DFT results

CAM-B3LYP predicts that KNa3I4 (Cmmm) has a theoretical VBM–CBM gap of 7.38 eV.
DFT (PBEsol) predicts that orthorhombic Ni5Ti (#65) (+0.75% biaxial strain parallel to (001)) has a theoretical VBM–CBM gap of 0.00 eV.
HSE12 predicts that orthorhombic AlIn7Sb8 (#38) has a theoretical VBM–CBM gap of 0.73 eV.
HSE06 hybrid DFT gives 2H-AlCuO2 (#194) (uniaxially strained by +0.8% along [11-20]) a theoretical VBM–CBM gap of 3.48 eV.
LAK gives MoO3 (Cmcm) (-0.5% uniaxial strain along [010]) a theoretical VBM–CBM gap of 0.48 eV. In the lab, unstrained MoO3 (Pnma) shows a band gap of 2.9 eV (crystalline).
LAK predicts that NiAuSn8 (C222) has a theoretical VBM–CBM gap of 0.00 eV.
DFT (PBEsol) gives rhombohedral Co4In3Mn (#166) ((0001)-plane biaxial strain: +1.5%, cell clamped out of plane) a theoretical VBM–CBM gap of 0.00 eV.
DFT-LDA predicts that CaCuAs (P4/nmm) has a theoretical VBM–CBM gap of 0.00 eV.
HSE06 hybrid DFT predicts that tetragonal Ba3In2O6 (#139) has a theoretical VBM–CBM gap of 2.10 eV. In the lab, it shows a band gap of 2.8 eV (tetragonal, powder).
HSE06 hybrid DFT predicts that Ga7P2N4Sb (R3m) has a theoretical VBM–CBM gap of 0.00 eV.
DFT-LDA predicts that hexagonal N (#194) (1 GPa) has a theoretical VBM–CBM gap of 5.85 eV. When N2 (Pa-3) is measured, the optical gap is 8.5 eV (film, 6 K, VUV absorption).
sX-LDA gives triclinic C52H46S4 (#2) a theoretical VBM–CBM gap of 2.28 eV.
HSE06 hybrid DFT gives rhombohedral BrFeTe (#160) (remark: not the ground state) a theoretical VBM–CBM gap of 0.64 eV.
rev-vdW-DF2 gives trigonal HfS2Se2Ti (#164) (+1% biaxial strain parallel to (0001)) a theoretical VBM–CBM gap of 0.00 eV.
r2SCAN meta-GGA gives orthorhombic C4GeSi3 (#38) (3 GPa) a theoretical VBM–CBM gap of 2.32 eV.
HSE06 hybrid DFT gives EuMg5 (Cmmm) (remark: not the ground state) a theoretical VBM–CBM gap of 0.00 eV.
DFT (PBEsol) predicts that ZnGaSnBi3 (Imm2) (+4.5% shear strain between [001] and [100]) has a theoretical VBM–CBM gap of 0.00 eV.
r2SCAN meta-GGA predicts that V2CrSi6 (C222) has a theoretical VBM–CBM gap of 0.00 eV.
HISS gives Ta2Si (I4/mcm) a theoretical VBM–CBM gap of 0.00 eV. In the lab, it shows a band gap of 0 eV (metallic, no gap).
DFT (PBEsol) predicts that Sc6Bi2SbS3 (C2/m) (on the lattice of Sc6Bi2SbSe3) has a theoretical VBM–CBM gap of 0.00 eV.
HSEsol gives triclinic HInSe (#2) a theoretical VBM–CBM gap of 2.07 eV.
B3LYP predicts that trigonal Cs2La2Se3Te (#156) has a theoretical VBM–CBM gap of 2.90 eV.
DFT (PBEsol) predicts that wurtzite MgTe (P63mc) (+3.6% shear strain between [1-100] and [11-20]) has a theoretical VBM–CBM gap of 2.33 eV. As measured, unstrained MgTe (β, wurtzite, P63mc) has a band gap of 3.49 eV (direct).
DFT-LDA gives HfTiW2Si4 (Pmmm) a theoretical VBM–CBM gap of 0.00 eV.
HSEsol predicts that MgAl2ZrO6 (P-3m1) has a theoretical VBM–CBM gap of 3.15 eV.
HISS gives cubic FeIr3 (#221) (remark: not the ground state; doubtful) a theoretical VBM–CBM gap of 0.00 eV.
DFT-LDA predicts that tetragonal Au2Hf (#139) has a theoretical VBM–CBM gap of 0.00 eV.
HSE06 hybrid DFT gives monoclinic AlAs2In6Sb5 (#8) a theoretical VBM–CBM gap of 0.39 eV.
DFT (PBEsol) gives Cu2ZnPbS4 (Ama2) a theoretical VBM–CBM gap of 0.00 eV.
DFT-LDA gives tetragonal CHf2N4Ti3 (#107) a theoretical VBM–CBM gap of 0.00 eV.
r2SCAN+SOC predicts that PuNi2Si2 (I4/mmm) has a theoretical VBM–CBM gap of 0.00 eV.
HSE06 hybrid DFT predicts that CdTiN2 (I41/amd) (on the lattice of CdHfN2) has a theoretical VBM–CBM gap of 1.13 eV.